Simulation summary

Formula  Space group  Case  experimental value  Theory  Remark  Result
Li2SnGeSe3S  Cm  +0.8% biaxial strain in the (100) plane  -  DFT-r2SCAN  -  calculated smallest direct gap 1.915 eV
Zn5S4Te  P3m1  -  -  DFT-PBEsol  without LO-TO splitting  highest zone-center phonon frequency 338 cm-1
MoWGe4  Cmmm  at 6 GPa  -  DFT-r2SCAN  -  lattice constant a 4.648 Å; lattice constant b 8.105 Å; lattice constant c 4.649 Å; density 10.81 g/cm³; mean distance to the nearest neighbour 2.647 Å; shortest distance from Mo to its first shell of neighbours 2.671 Å
NaAg3TiSe4  P-43m  -  -  DFT-PBEsol  doubtful: two programs disagree under PBEsol  transverse speed of sound in a polycrystal 1.226 km/s
CuSe2  P63/mmc  -  CuSe2 (Pnnm): volume = 19.43 Å³/atom (diffraction)  DFT-PBEsol  -  volume 20.1 Å³/atom
GaIn3As4  P2/m  at 3 GPa  -  DFT-PBEsol  -  density of states within about 0.2 eV of the Fermi level 0.385 states/eV per atom
CoPdPt2N  P4/mmm  on the lattice of CoPdNi2N  -  DFT-HSE06  -  density of states within about 0.2 eV of the Fermi level 0.370 states/eV per atom; spin polarisation near the Fermi level -44.37 %; largest spin moment on one atom 2.255 μB
Ca2CdS3  Immm  -  -  DFT-PBEsol  -  lowest optical phonon at the zone centre (negative if imaginary) -106.3 cm⁻¹
Hf2GaC  R-3m  +1.5% uniaxial strain along [11-20], other dimensions held  -  MS-B86bl  -  density of states within about 0.2 eV of the Fermi level 0.276 states/eV per atom; mean Fermi velocity 6.532 10⁵ m/s
K3P  P63/mmc  +3.6% biaxial strain in the (0001) plane  -  DFT-PBEsol  -  energy relative to the unstrained cell 9.677 meV/atom; mean in-plane stress, positive in tension 1.185 GPa
InGaB2N4  I-42m  -  -  PET-OMat-S (machine-learned potential)  -  volume 9.4 Å³/atom
Mg3Cd3Se5Te  P3m1  -  -  DFT-HSE06  -  calculated band gap 1.37 eV